Simulation summary

According to DFT-LDA, cubic ordered GaSb₀.₇₅P₀.₂₅ [#215] has a theoretical band gap of 0.00 eV.
According to r2SCAN meta-GGA, hexagonal sodium yttrium oxide [#194] (+2% uniaxial strain along [11-20], other dimensions held) has a lowest optical phonon frequency at Γ (imaginary shown as negative) of 29.67 1/cm, a ⟨ε_∞⟩ of 3.336 and a directionally averaged long-wavelength refractive index of 1.826.
In the lab, ZnTe (zincblende, F-43m) shows a band gap of 2.28 eV (300 K). According to r2SCAN+SOC, trigonal zinc telluride [#156] has a theoretical band gap of 1.52 eV.
At the GGA-PBEsol level, trigonal ordered K₀.₅Na₀.₅CuSe [#164] (-3% biaxial strain in the (0001) plane, other dimensions held) (remark: without LO-TO splitting) shows a highest-frequency Γ mode without LO–TO splitting of 258 1/cm.
According to TPSS, hexagonal AgCu₂Al [#187] has a density of states within about 0.2 eV of the Fermi energy of 0.215 states/eV per atom and a mean Fermi velocity ⟨v_F⟩ of 9.622 10⁵ m/s.
At the DFT-LDA level, hexagonal Zr₃C₂P [#194] shows a cell volume per atom of 14.3 Å3/atom.
At the PBEsol+DMFT level, Ti2WMoS2Se6 [Pmm2] (-2% biaxial strain in the (010) plane) shows a theoretical band gap of 0.00 eV.
When Zr2Ga (I4/mcm) is measured, the band gap is 0 eV (C16, a metal, no gap). At the DFT-LDA level, Zr2Ga [I4/mcm] shows a theoretical band gap of 0.00 eV.
At the DFT-LDA level, tetragonal CsBaAs [#129] shows a cell volume per atom of 41.1 Å3/atom.
According to GGA-PBEsol, trigonal InMnGaF₆ [#149] (+3% biaxial strain in the (0001) plane, other dimensions held) (remark: without LO-TO splitting) has a highest-frequency Γ mode without LO–TO splitting of 472 1/cm.
At the r2SCAN+D3(BJ) level, trigonal In₂GaTeSe₂ [#156] (+1.6% uniaxial strain along [11-20]) shows an a-axis lattice constant of 4.041 Å, a unit cell dimension c of 25.23 Å, a density of 5.392 g/cm³, a mean distance to the closest neighbouring atom of 2.631 Å, a shortest In–neighbor distance in the first coordination shell of 2.599 Å and a longest In bond length in the first coordination shell of 2.789 Å.
When CO2 (alpha-CO2 (cubic), Pa-3) is measured, the highest zone-centre phonon is 2344 cm⁻¹ (film, 65 K, infrared transmission spectroscopy). According to SevenNet-0+D3(BJ) (machine-learned potential), tetragonal carbon dioxide [#136] (at 6 GPa) (remark: without LO-TO splitting) has a highest-frequency Γ mode without LO–TO splitting of 2350 1/cm.
At the PET-OMAD-S (machine-learned potential) level, AuAg [Pmmn] shows a bulk modulus B_0 of 139 GPa.
According to GGA-PBEsol, orthorhombic LaAuOS [#67] has a CBM effective mass of 0.30 mₑ.
According to r2SCAN+SOC, orthorhombic TiMoRuPt [#47] has a cell volume per atom of 14.9 Å3/atom.
According to r2SCAN meta-GGA, rhombohedral Be₃Zn₂S₅ [#160] has a lowest optical phonon frequency at Γ (imaginary shown as negative) of 60.76 1/cm, a ⟨ε_∞⟩ of 5.134, a directionally averaged long-wavelength refractive index of 2.266 and a signed birefringence (n_ε − n_ω) of 0.022.
At the rev-vdW-DF2 level, tetragonal Ru₃RhSn₈ [#89] (+1% biaxial strain in the (100) plane) shows a density of states within about 0.4 eV of the Fermi energy of 0.562 states/eV per atom.
At the MN15-L level, cubic VW [#227] (2 + 2 superlattice) shows a density of states within about 0.4 eV of the Fermi energy of 0.910 states/eV per atom.
At the HSE06 hybrid DFT level, rhombohedral ordered Hg₀.₄Zn₀.₆Se₀.₈Te₀.₂ [#160] (+1% biaxial strain in the (0001) plane) shows a cell volume per atom of 27.2 Å3/atom.
According to GGA-PBEsol, YFe2P2 [I4/mmm] (on the lattice of YRu2P2) has a density of states within about 0.2 eV of the Fermi energy of 0.703 states/eV per atom.
At the GGA-PBEsol level, monoclinic Ba₂BiNbO₆ [#12] (+1.6% uniaxial strain along [001]) (remark: without LO-TO splitting) shows a highest-frequency Γ mode without LO–TO splitting of 731 1/cm.
According to r2SCAN meta-GGA, monoclinic ordered In₀.₅Ga₀.₅VO₄ [#12] (remark: doubtful) has a harmonic mean of the directional hole effective masses of 1.925 mₑ.
According to HSE06 hybrid DFT, Ti2N [P-3m1] (on the lattice of Hf2N) (remark: without LO-TO splitting) has a highest-frequency Γ mode without LO–TO splitting of 439 1/cm.
At the PET-OMat-S (machine-learned potential) level, MoNi2 [Fd-3m] shows a bulk modulus B_0 of 232 GPa.
When AgGaSe2 (I-42d) is measured, the band gap is 1.8 eV. According to r2SCAN meta-GGA, tetragonal silver gallium diselenide [#115] has a theoretical band gap of 0.33 eV.
According to SCAN, orthorhombic PbCd₂S₃ [#44] has a theoretical band gap of 2.02 eV.
At the HSE06 hybrid DFT level, In5AlN3P3 [P3m1] (+5.4% shear strain between [0001] and [1-100]) shows a theoretical band gap of 0.00 eV.
At the r2SCAN meta-GGA level, ZrAgNi4 [F-43m] shows a density of states within about 0.2 eV of the Fermi energy of 0.601 states/eV per atom.
According to SevenNet-l3i5 (machine-learned potential), monoclinic aluminium niobate [#13] has a formation energy per atom of -2.73 eV/atom.
At the r2SCAN+D3(BJ)-ATM level, monoclinic CaAu₂SiSTe₃ [#8] shows a CBM effective mass of 0.16 mₑ.
According to PET-OMAD-S (machine-learned potential), orthorhombic InGa₂Sb₃ [#36] has a formation energy per atom of -0.10 eV/atom.
In experiments on unstrained ZrPdSn (F-43m), the volume is 21.05 Å³/atom (diffraction). According to r2SCAN meta-GGA, ZrPdSn [F-43m] (+1% biaxial strain in the (111) plane) has a cell volume per atom of 21.7 Å3/atom.